Volume: theory against experiment

Cu(SCN)2 (P-1). Calculations give 17.01 Å³/atom with rev-vdW-DF2, 16.7 Å³/atom with r²SCAN+rVV10, 17.21 Å³/atom with rVV10, 16.74 Å³/atom with PBE+D3(BJ), 16.67 Å³/atom with vdW-DF-cx and 15.6 Å³/atom with DFT-LDA. Experiment gives 17.25 Å³/atom (300 K, diffraction).

C7H7KO6S (P-1). Calculations give 10.38 Å³/atom with r²SCAN+rVV10. Measurements give 11.05 Å³/atom (293 K, diffraction).

Ba2Y2CuPtO8 (Pnma). Calculations give 13.86 Å³/atom with r²SCAN+U and 13.85 Å³/atom with DFT (r2SCAN). Experiment gives 13.83 Å³/atom (diffraction).

ScCo3B2 (P6/mmm). Calculations give 10.24 Å³/atom with DFT (PBE), 9.921 Å³/atom with DFT (PBEsol), 9.682 Å³/atom with DFT-LDA, 9.916 Å³/atom with hybrid DFT (HSE06), 9.885 Å³/atom with AM05, 10.06 Å³/atom with DFT (r2SCAN), 10 Å³/atom with PET-MAD-S 1.6 (machine-learned potential) and 9.918 Å³/atom with WC. Measurements give 10.27 Å³/atom (diffraction) and 10.23 Å³/atom (diffraction).

gamma-S3O9. Calculations give 13.5 Å³/atom with r²SCAN+rVV10. Measurements give 14.49 Å³/atom (diffraction) and 14.34 Å³/atom (diffraction).

Na2Mo3Te3O16 (C2). Calculations give 14.07 Å³/atom with DFT (r2SCAN), 13.48 Å³/atom with HSE06+D3, 14.02 Å³/atom with r²SCANh and 13.61 Å³/atom with r²SCAN+rVV10. In the lab it is 14.07 Å³/atom (293 K, diffraction) and 13.95 Å³/atom (153 K, diffraction).

KScF4 (C2/m). Calculations give 16.71 Å³/atom with DFT (r2SCAN). In the lab it is 16.71 Å³/atom (293 K, diffraction).

C8H6Br4 (P21/c). Calculations give 14.07 Å³/atom with r²SCAN+rVV10. Measurements give 14.36 Å³/atom (100 K, diffraction).